DFT results

| compound | space group | case | functional | remark | result | lab value |
|---|---|---|---|---|---|---|
| HgPd4SnZn2 | P4/mmm | - | DFT-r2SCAN | - | bulk modulus B0 142 GPa | - |
| RbS2Tm | R-3m | - | DFT-HSE06 | 4f levels left out | calculated E_gap 3.2 eV | - |
| BeCd3S4 | Cmcm | - | r2SCAN+rVV10 | - | E_f -0.8 eV per atom | - |
| Mn2O3 | R-3 | transition: Néel | r2SCAN+U fit to orders, Monte Carlo | - | Néel temperature from energy mapping 149 K | Mn2O3 (α, Ia-3): Néel temperature = 80 K |
| CsCu3Se4Ti | Ama2 | - | DFT-PBE | - | calculated E_gap 1.1 eV | - |
| LaMn3N | Pm-3m | - | DFT-r2SCAN | - | calculated E_gap 0.0 eV | - |
| OS4Sr4Zn | R-3m | spin-paired calculation | DFT-r2SCAN | - | calculated E_gap 0.0 eV | - |
| MnRuSi | Pnma | - | DFT-r2SCAN | - | ρ_calc 7.27 g/cc; E_compound − E_competing phases -10 meV/atom; E_coh 5.26 eV per atom; density of states at the Fermi level 0.41 per eV per atom | - |
| K2LiAlP2 | Ibam | - | DFT-r2SCAN | - | V/N 23 Å³/atom | - |
| CrF5Ti | C2/c | - | r2SCAN+U+rVV10 | - | E_f -3.2 eV per atom | - |
| AuScSn | P6_3mc | - | DFT-r2SCAN | - | bulk modulus B0 92 GPa | - |
| antifluorite Rb2Se | Fm-3m | - | G0W0 with the Bethe-Salpeter equation (from r2SCAN) | - | lowest direct exciton energy (G0W0+BSE) 3.44 eV; calculated binding energy of the exciton associated with the optical gap 0.56 eV | - |
| BaSb2Sn | I-42d | - | DFT-PBE | - | E_f -0.4 eV per atom | - |
| ISTi | Pmmn | - | r2SCAN+rVV10 | - | ρ_calc 4.58 g/cc; E_coh 4.47 eV per atom; density of states at the Fermi level 0.38 per eV per atom | - |
| AgFeRa2S4 | P2_1/m | - | r2SCAN+rVV10 | - | magnetic moment per atom 0.0 Bohr magnetons per atom | - |
| La2Sm3CuBi3 | P63/mcm | - | DFT-r2SCAN | - | V/N 29 Å³/atom | - |
| HgSe | R-3 | - | DFT-HSE06 | - | calculated direct gap Eg^dir 2.18 eV | HgSe (F-43m): band gap = 0.0 eV (zero-gap material) |
| BaO4SrTh | Cmc2_1 | - | DFT-r2SCAN | - | V/N 18 Å³/atom | - |
| GeNaO4Rh | P-6 | - | r2SCAN, quasi-harmonic to first order | - | r2SCAN-calculated average linear thermal expansivity at T = 300 K 8.6 10⁻⁶/K; r²SCAN mean coefficient of linear thermal expansion (CLTE) between 300 and 1000 K 10.4 10⁻⁶/K; thermodynamic Gruneisen parameter γth at T = 300 K from the r2SCAN meta-GGA 1.37; αV BT (300 K, r²SCAN) 4.13 MPa/K | - |
| inverse spinel NiFe2O4 | Imma | - | r2SCAN+U | - | maximum atomic magnetic moment μ_max 3.96 Bohr magnetons; saturation magnetization 0.32 T | NiFe2O4 (Fd-3m): ordered moment = 4.73 μB (for Fe, octahedral site, neutron diffraction); NiFe2O4 (spinel, Fd-3m): saturation magnetisation = 0.339 T (290 K) |
| Cu8Rh7Sr3 | Cmmm | - | DFT-r2SCAN | - | magnetic moment per atom 0.0 Bohr magnetons per atom | - |
| Pt2Sr | P6/mmm | - | DFT-PBE | - | rigidity modulus 34.9 GPa; E 92 GPa | - |
| AgCl2Cs | I-42d | - | DFT-r2SCAN | - | calculated direct gap Eg^dir 2.59 eV | - |
| FeRe3 | P6_3/mmc | transition: Curie | PBE force theorem, Monte Carlo | - | TC (magnetic force theorem) 301 K | - |
| Co3IrMn2Si2 | P-4m2 | - | DFT-r2SCAN | - | ρ_calc 9.55 g/cc; E_coh 5.16 eV per atom; density of states at the Fermi level 0.249 per eV per atom | - |
| F6Li2MnV | R3 | - | DFT-HSE06 | - | Heyd–Scuseria–Ernzerhof (HSE06) energy gap Eg 3.94 eV | - |
| AlOs | P4/nmm | - | DFT-r2SCAN | - | calculated E_gap 0.0 eV | AlOs (Pm-3m): band gap = 0 eV (a metal, no gap) |
| O2Po | Fm-3m | - | r2SCAN+rVV10 | - | V/N 13 Å³/atom | volume = 15.33 Å³/atom (diffraction) |
| TlHgOF | P21/m | - | DFT-HSE06 | - | calculated E_gap 1.5 eV | - |
| tetragonal spinel CuMn2O4 | - | - | DFT-r2SCAN | - | ρ_calc 5.50 g/cc; E_coh 4.81 eV per atom; density of states at the Fermi level 0.47 per eV per atom | CuMn2O4 (Fd-3m): density = 5270 kg/m³ |
| MgO4V2 | Imma | - | r2SCAN+U | - | calculated direct gap Eg^dir 1.16 eV | - |
| MgNd2O6Si | P2_1/c | - | DFT-PBE | - | V/N 11 Å³/atom | - |